Within DFT-PBEsol, MnHg2S3 (space group I-4m2) (+1.5% biaxial strain in the (100) plane, other dimensions held) is found to have a mean distance to the nearest neighbour of 2.467 Å, a shortest distance from Mn to its first shell of neighbours of 2.376 Å and a longest distance from Mn to its first shell of neighbours of 2.380 Å.
Pb2In2O5 (space group Ima2) was studied in SevenNet-0+D3(BJ) (machine-learned potential), where its formation energy equals -1.36 eV per atom.
Within MACE-MPA-0+D3(BJ) (machine-learned potential), Cd3Se2Te (space group P3m1) (+3% biaxial strain in the (0001) plane) is found to have a volume of 32.0 Å³ per atom.
In the lab, unstrained AlAs (zinc blende, F-43m) shows a highest zone-centre phonon of 363 cm⁻¹ (Raman). Within DFT-PBE, B3 AlAs (-3% biaxial strain in the (001) plane) (remark: without LO-TO splitting) is found to have a highest zone-center phonon of 363 cm⁻¹.
Sc3Al2BN6 (space group P3m1) was studied in DFT-r2SCAN, where its electron effective mass equals 0.72 electron masses.
Within r2SCAN+D3(BJ)-ATM, WVS3Se (space group P3m1) is found to have a magnetic moment of 0.15 μB per atom.
CsLaNF (space group R3m) (+3% uniaxial strain along [11-20], other dimensions held) was studied in PBE+D3(BJ), where its energy relative to the unstrained cell equals 6.324 meV/atom and its uniaxial stress, positive in tension equals 2.880 GPa.
V (space group Im-3m) (+0.5% biaxial strain in the (110) plane) was studied in DFT-PBE, where its density of states within about 0.2 eV of the Fermi level equals 1.709 states/eV per atom, its mean Fermi velocity equals 4.072 10⁵ m/s, its energy relative to the unstrained cell equals 0.401 meV/atom and its mean in-plane stress, positive in tension equals 0.751 GPa.
In the lab, Co2FeAl (Fm-3m) shows a = 5.73 Å (bulk). L21 Co2FeAl was studied in DFT-PBEsol, where its lattice constant a equals 5.624 Å, its density equals 7.495 g/cm³ and its mean distance to the nearest neighbour equals 2.435 Å.
ordered Cd0.5Zn0.5O (space group P3m1) (-1% biaxial strain in the (0001) plane) was studied in PET-OMat-S (machine-learned potential), where its lowest optical phonon at the zone centre (negative if imaginary) equals 69.31 cm⁻¹.
A sheet of WS2 (+1.6% biaxial strain in its plane) was studied in WC (remark: without LO-TO splitting), where its highest zone-center phonon equals 427 cm⁻¹.
Mg2CrMoO8 (space group Amm2) (-2.25% uniaxial strain along [100]) was studied in LDA+U, where its volume equals 11.9 Å³ per atom.
In experiments on unstrained MgTa2O6 (P42/mnm), the volume is 11.38 Å³/atom (diffraction). MgTa2O6 (space group P4_2/mnm) (+2.4% uniaxial strain along [001]) was studied in PET-MAD-S 1.6 (machine-learned potential), where its volume equals 11.5 Å³ per atom.
Within DFT-r2SCAN, ordered Nb0.25Ta0.75Si (space group Pmmm) (at 20 GPa) is found to have a density of states within about 0.2 eV of the Fermi level of 0.367 states/eV per atom.
Within DFT-PBE, RhIrO4 (space group Cmmm) (+2% biaxial strain in the (100) plane, other dimensions held) is found to have a mean distance to the nearest neighbour of 1.993 Å, a shortest distance from Ir to its first shell of neighbours of 1.956 Å and a longest distance from Ir to its first shell of neighbours of 2.031 Å.
B1 NaH was studied in DFT (LDA), where its calculated smallest direct gap equals 4.403 eV.
zinc-blende SnC was studied in DFT-r2SCAN, where its volume equals 16.1 Å³ per atom.
Within DFT-PBE, Mg3Cd3Mn2O8 (space group Pmm2) (remark: not the ground state) is found to have a density of 5.810 g/cm³, a mean distance to the nearest neighbour of 2.178 Å, a lattice constant a of 3.158 Å, a lattice constant b of 9.087 Å, a lattice constant c of 6.455 Å and a mean distance from the Mn site to its 6 nearest neighbours of 2.252 Å.
SrPbF4 (space group R-3m) was studied in DFT-PBE (remark: without LO-TO splitting), where its highest zone-center phonon equals 290 cm⁻¹.
Within DFT-PBEsol, ordered In0.5Ga0.25Al0.25N (space group I-4) (+1.5% biaxial strain in the (001) plane) is found to have a calculated smallest direct gap of 0.829 eV.
In experiments on ScRh (Pm-3m), the volume is 16.45 Å³/atom (diffraction). Within DFT (LDA), B2 ScRh is found to have a volume of 15.7 Å³ per atom.
Li6LaYP4 (space group P2/m) was studied in SevenNet-0+D3(BJ) (machine-learned potential), where its bulk modulus equals 66 GPa.
SrCd3O4 (space group Pm-3m) was studied in LDA+U (remark: doubtful), where its density of states within about 0.2 eV of the Fermi level equals 0.034 states/eV per atom.
An isolated sheet of CrCl3 (+1% biaxial strain in its plane) was studied in DFT-PBEsol, where its lowest optical phonon at the zone centre (negative if imaginary) equals 105.0 cm⁻¹.
LiAg3Cl4 (space group P-43m) was studied in DFT-PBE, where its lowest optical phonon at the zone centre (negative if imaginary) equals 27.54 cm⁻¹, its mean electronic relative permittivity equals 3.335, its long-wavelength refractive index (mean over directions) equals 1.826 and its birefringence (extraordinary less ordinary index) equals 0.000.
Within HSE06@PBE, La2YAl3O9 (space group Cmmm) (+1.6% biaxial strain in the (001) plane) is found to have a calculated band gap of 4.66 eV.
Within DFT-r2SCAN, ordered In0.25Ga0.25Al0.5P (space group R3m) (+1.5% biaxial strain in the (10-10) plane) is found to have a calculated band gap of 1.36 eV.
ordered InSe0.5S0.5 (space group P-6m2) was studied in PET-OMat-S+D3(BJ) (machine-learned potential), where its formation energy equals -0.54 eV per atom.
Within PET-OMAD-S (machine-learned potential), Li2SrTa2S7 (space group I4/mmm) (at 2 GPa) is found to have a volume of 18.8 Å³ per atom.
TiMo3CN3 (space group P3m1) was studied in DFT-PBEsol, where its calculated band gap equals 0.00 eV.
ordered Ga0.5Al0.5N (space group P3m1) (+1% biaxial strain in the (0001) plane) was studied in PBE+D3(BJ), where its electron effective mass equals 0.23 electron masses.
KInCu2O4 (space group Amm2) was studied in DFT-PBEsol, where its lattice constant a equals 3.843 Å, its lattice constant b equals 3.336 Å, its lattice constant c equals 16.00 Å, its density equals 5.586 g/cm³ and its mean distance to the nearest neighbour equals 1.977 Å.